Simulation summary

Q: What does SCAN give for tetragonal GaSnBi (space group I4mm) (ε_biax = +0.5% in the (100) plane)?
A: The density of states within about 0.2 eV of the Fermi energy is 0.486 states/eV per atom and the mean Fermi speed is 11.27 10⁵ m/s.

Task: estimate the PET-MAD-S 1.6 (machine-learned potential) result for tetragonal LiLuCl₄ (space group I4₁/a).
Answer: elastic modulus C44 12.05 GPa, Poisson's ratio νH in the Hill approximation 0.382, longitudinal acoustic velocity (polycrystalline average) 3.716 km s⁻¹, vt (polycrystal) 1.625 km s⁻¹ and elastic Debye temperature θD 195.4 K

Q: What does r2SCAN meta-GGA give for orthorhombic Hf₂TiCrN₄ (space group Pmm2) ((100) plane strained biaxially by +1.6%, remaining dimensions unchanged)?
A: The computed band gap is 0.0 eV.

Task: estimate the rev-vdW-DF2 result for trigonal TiSTe (space group P3m1) (ε_biax = +3.6% in the (0001) plane).
Answer: computed band gap 0.0 eV

Task: estimate the TPSSh result for GaAl2As3 (space group P3m1) (+3.6% biaxial strain in the (0001) plane).
Answer: computed band gap 1.2 eV

Task: estimate the optB88-vdW result for monoclinic C₂H₉N₄O₄Bi (space group Cc) (remark: doubtful: it includes the strain energy of another functional's geometry).
Answer: formation enthalpy -0.7 eV/atom

Q: What does r2SCAN meta-GGA give for trigonal CaBeSbH (space group P3m1)?
A: The elastic modulus C13 is 23.26 GPa, the elastic modulus C33 is 88.44 GPa, the elastic modulus C44 is 38.28 GPa, the Poisson's ratio νH in the Hill approximation is 0.195, the longitudinal acoustic velocity (polycrystalline average) is 5.245 km s⁻¹ and the vt (polycrystal) is 3.228 km s⁻¹.

Task: estimate the r2SCAN meta-GGA result for monoclinic Mn₃Ag₅ (space group P2/m).
Answer: density of states within about 0.4 eV of the Fermi energy 0.442 states/eV per atom and largest on-site spin moment 4.433 Bohr magnetons

Task: estimate the PET-OMAD-S+D3(BJ) (machine-learned potential) result for C22H18N2O2S4 (space group P21/c) (at 2 GPa) (remark: doubtful: it relaxed to a cell whose proportions differ from the given one's by over 8%).
Answer: lowest optical phonon frequency at Γ (imaginary shown as negative) 32.61 cm-1

Task: estimate the r2SCAN meta-GGA result for monoclinic nickel digermanide (NiGe₂) (space group C2/m).
Answer: avg. NN distance at the Ni site (11 neighbors) 2.728 Å

Task: estimate the DFT (PBEsol) result for orthorhombic BaCaTi₂O₆ (space group Pmm2) (ε_biax = -1.2% in the (100) plane).
Answer: computed smallest direct gap 2.134 eV

Task: estimate the MACE-MPA-0 (machine-learned potential) result for tetragonal Sc₄Li₃Zn (space group P4/mmm).
Answer: formation enthalpy 0.1 eV/atom

Q: What does TM give for YNiLi (space group Pmma)?
A: The cell volume per atom is 20 Å³/atom.

Task: estimate the r²SCAN-L result for tetragonal HfCrPd₆ (space group P4/mmm).
Answer: cell volume per atom 16 Å³/atom

Task: estimate the HSE06+D3(BJ) result for monoclinic HfZr₂S₂Te₄ (space group Cm) ((001) plane strained biaxially by +2.4%, remaining dimensions unchanged).
Answer: computed band gap 0.5 eV

Q: What does HSE06+D3(BJ) give for trigonal Hf₃SnS₇Se (space group P3m1)?
A: The onset of the high-absorption region (α ≥ 10/μm) is 2.669 eV, the power reflection coefficient at 589 nm is 26.75 %, the n at 589 nm is 3.142, the k at 589 nm is 0.001, the n at 193 nm is 2.739 and the k at 193 nm is 1.720.

Task: estimate the Vashishta (force field) result for trigonal carborundum (SiC) (space group P3m1) (uniaxial strain ∥ [1-100]: -2%).
Answer: cell volume per atom 10 Å³/atom
When unstrained SiC (R3m) is measured, the volume is 10.35 Å³/atom (diffraction).

Task: estimate the HSE06 hybrid DFT result for rhombohedral titanium nickelide (TiNi) (space group R-3m) (remark: doubtful: it includes the strain energy of another functional's geometry).
Answer: formation enthalpy -0.1 eV/atom
As measured, TiNi (B2, Pm-3m) has a formation enthalpy of -68 kJ/mol.

Q: What does DFT (PBEsol) give for monoclinic CoPd₅ (space group C2/m)?
A: The density of states within about 0.2 eV of the Fermi energy is 1.288 states/eV per atom, the spin polarization P close to the Fermi level is -57.77 % and the largest on-site spin moment is 2.138 Bohr magnetons.

Task: estimate the HSE06@PBE result for rock salt magnesium monosulfide.
Answer: computed smallest direct gap 4.885 eV

Q: What does r2SCAN meta-GGA give for orthorhombic Ba₃HfTi₂O₉ (space group Amm2) (ε_biax = -0.75% in the (010) plane)?
A: The total energy per atom referenced to zero strain is 1.807 meV atom⁻¹ and the average in-plane normal stress (+ tensile, − compressive) is -2.565 GPa.

Q: What does TASK give for monoclinic Mn₂TaNbO₈ (space group P2)?
A: The net magnetization is 0.7 μB/atom.

Task: estimate the PET-OMAD-S (machine-learned potential) result for orthorhombic PdO₂F (space group C222₁) (ε_biax = -1.5% in the (010) plane).
Answer: total energy per atom referenced to zero strain 2.313 meV atom⁻¹ and average in-plane normal stress (+ tensile, − compressive) -2.316 GPa

Task: estimate the DFT (PBEsol) result for wurtzite LiBr (space group P63mc) (at 1.5 GPa).
Answer: hole effective mass (harmonic mean over directions) 0.971 mₑ

Q: What does r2SCAN meta-GGA give for hexagonal close-packed molybdenum?
A: The cell volume per atom is 16 Å³/atom.
In the lab, Mo (Im-3m) shows a volume of 15.59 Å³/atom (diffraction).

Task: estimate the HSE06 hybrid DFT result for trigonal CoAs₂O₆ (space group P-31m).
Answer: largest on-site spin moment 2.769 Bohr magnetons
In experiments on it, the ordered moment is 2.66 μB (for Co, low-temperature neutron powder diffraction).

Task: estimate the DFT (PBEsol) result for monoclinic Cs₂Se₅ (space group C2/m).
Answer: lowest optical phonon frequency at Γ (imaginary shown as negative) 24.19 cm-1

Q: What does PET-OMat-S (machine-learned potential) give for Al4PAsSb2 (space group I-42m)?
A: The lowest optical phonon frequency at Γ (imaginary shown as negative) is 61.91 cm-1.

Q: What does r²SCAN+D3(BJ)-ATM give for monoclinic Si₂HCl₅ (space group P2₁/c)?
A: The hole effective mass (harmonic mean over directions) is 2.954 mₑ.

Q: What does r²SCAN+D3(BJ) give for triclinic C₁₀H₇N₃ (space group P-1) (ε_biax = -1.2% in the (010) plane)?
A: The distance from H to its farthest first-shell neighbor is 1.083 Å and the out-of-plane strain ε⊥ for the (010) orientation is 0.957 %.

Q: What does HSE06 hybrid DFT give for Be2Zn2STe3 (space group R3m)?
A: The cell volume per atom is 23 Å³/atom.

Q: What does HSE06 hybrid DFT give for Na2AlH5 (space group P4/mmm) (+2.4% biaxial strain in the (110) plane)?
A: The computed smallest direct gap is 3.146 eV, the hole effective mass (harmonic mean over directions) is 0.918 mₑ, the median optical excitation energy is 8.207 eV, the total energy per atom referenced to zero strain is 2.062 meV atom⁻¹ and the average in-plane normal stress (+ tensile, − compressive) is 1.189 GPa.